| crystal | symmetry | case | functional | remark | result | measured |
|---|---|---|---|---|---|---|
| Bi2STe2 | R-3m, no. 166 | - | PBE+D3(BJ) | - | V/N 30.5 Å^3/atom | volume = 32.29 Å³/atom (diffraction) |
| C | Fmmm | neutral C vacancy, 24-atom cell | rev-vdW-DF2 | - | mean outward relaxation of the nearest neighbours around the defect 0.018 Å; largest displacement of a host atom 0.058 Å | - |
| ordered W0.5Mo0.5STe | Cm, no. 8 | sheet, 1 ML | LDA | - | E_vac − E_CBM 4.23 eV | - |
| Na2O4Se | Fddd, no. 70 | (010) face, 10.4 Å thick layer | MACE-MPA-0+D3(BJ) (machine-learned potential) | - | γ_surf 0.66 J m⁻² | - |
| ordered GaP0.2As0.8 | R3m, no. 160 | - | PET-MAD-S 1.6 (machine-learned potential) | - | ΔH_f -0.45 eV atom⁻¹ | - |
| ordered Cd0.5Zn0.5Te | P3m1, no. 156 | - | r²SCAN | - | ΔH_f -0.54 eV atom⁻¹ | - |
| PtRu2 | Immm, no. 71 | (010) face, 7.6 Å thick layer | BLYP | - | density of states N(E) averaged over approximately E_F ± 0.2 eV 1.480 states/eV per atom | - |
| ordered Cs0.25Rb0.25K0.5NbO3 | I4/mmm, no. 139 | - | MACE-MPA-0 (machine-learned potential) | - | V/N 13.8 Å^3/atom | - |
| CoFeMnPt | P4mm, no. 99 | (110) face, 8.2 Å thick layer | GGA-PBE | - | γ_surf 1.86 J m⁻² | - |
| AgAuBa2Bi2 | P-6m2, no. 187 | - | LDA | doubtful | cell parameter along the c axis 9.025 Å | - |
| GeSiTi | Imm2, no. 44 | substitutional Al on the Ge site (AlGe), 20% Al-doped | r²SCAN | - | density of states N(E) averaged over approximately E_F ± 0.4 eV 0.508 states/eV per atom | - |
| N3NbTi2 | I4/mmm, no. 139 | substitutional W on the Nb site (WNb), 1 of 5 replaced | GGA-PBEsol | - | density of states N(E) averaged over approximately E_F ± 0.4 eV 0.431 states/eV per atom | - |
| ScCl3 | R-3 | sheet, 2 layers | LDA | - | harmonic average of the effective mass of holes over crystal directions 0.831 m_e | - |
| N5Ta4 | I4/m, no. 87 | (001) face, 4.3 Å thick layer | GGA-PBE | doubtful | density of states N(E) averaged over approximately E_F ± 0.2 eV 0.147 states/eV per atom | - |
| TiIr2NbO8 | Cmmm | N substituting for O (next to 2 Ir and 1 Ti), 1 in 16 | GGA-PBE | - | density of states N(E) averaged over approximately E_F ± 0.4 eV 0.318 states/eV per atom | - |
| Cd6Hg5MgS6Te6 | P31m, no. 157 | - | WC | doubtful: it includes the strain energy of another functional's geometry | ΔH_f -0.36 eV atom⁻¹ | - |
| LuNi4As2 | P42/mnm | - | GGA-PBEsol | - | V/N 13.3 Å^3/atom | - |
| wurtzite InN | P63mc | (11-20) surface, 8.8 Å film | GGA-PBEsol | - | E_vac − E_CBM 5.00 eV | InN (P63mc): electron affinity = 5.7 eV |
| NaTlO2 | R-3m | N substituting for O, 1 in 14 | GGA-PBE | - | total spin magnetic moment of the cell 0.999 Bohr magnetons; largest local spin magnetic moment μ_spin 0.465 Bohr magnetons | - |
| ordered Sn0.25Ge0.75Se0.5Te0.5 | Pm, no. 6 | neutral Ge monovacancy (VGe) (site 1 of 3), 32 atoms per supercell | GGA-PBE | - | mean outward relaxation of the nearest neighbours around the defect 0.219 Å; largest displacement of a host atom 0.234 Å | - |
| ordered In0.25Al0.75 | - | (0001) film, ≈8-Å-thick layer | GGA-PBEsol | doubtful | density of states N(E) averaged over approximately E_F ± 0.2 eV 0.530 states/eV per atom | - |
| ordered Hg0.4Zn0.6S0.8Se0.2 | R3m, no. 160 | - | HSE | - | calculated minimum direct band gap 1.285 eV | - |
| Al2CuNi | P4/mmm, no. 123 | (110) face, 8.3 Å thick layer | GGA-PBEsol | doubtful: it includes the strain energy of another functional's geometry | γ_surf 1.54 J m⁻² | - |
| NaInSeTe | C2/m | (100) surface, 12.0 Å film | HSE06@PBE | - | calculated bandgap energy 2.41 eV | - |
| ordered GeSn1.5Si0.5N4 | Pm, no. 6 | substitutional C on the N site (CN) (site 3 of 8), 6.25% C-doped | LDA | doubtful | calculated largest spacing between adjacent energy levels near the Fermi level 0.490 eV | - |
| AlB4As5 | R3m | - | PET-OMat-S (machine-learned potential) | - | V/N 15.6 Å^3/atom | - |
| ordered In0.5Ga0.5Se0.5Te0.5 | R3m, no. 160 | - | PBE+D3(BJ) | - | a-axis lattice constant 4.059 Å; cell parameter along the c axis 24.85 Å; density 5.494 g/cc; mean distance to the closest neighbouring atom 2.646 Å; average spacing between neighboring layers 8.283 Å | - |
| AgAl3 | C2/m, no. 12 | (001) face, 4.8 Å thick layer | PET-OMat-S (machine-learned potential) | - | γ_surf 0.70 J m⁻² | - |
| boehmite (AlHO2) | Cmc21, no. 36 | - | HSE06@PBE | - | calculated bandgap energy 7.25 eV | - |
| Al2Ga | - | (001) film, around 9 Å thick, {111} surface in the parent cubic setting | LDA | - | density of states N(E) averaged over approximately E_F ± 0.2 eV 0.431 states/eV per atom | - |
| GaBO2S | Ima2 | (010) surface, 18.0 Å film | GGA-PBEsol | - | mean distance to the closest neighbouring atom 1.660 Å; film thickness measured between the outermost atomic centers 16.71 Å; shortest nearest-neighbor distance 1.360 Å | - |
| L10 PdZn | P4/mmm | neutral H interstitial, 32-atom cell | GGA-PBEsol | - | largest displacement of a host atom 0.170 Å | - |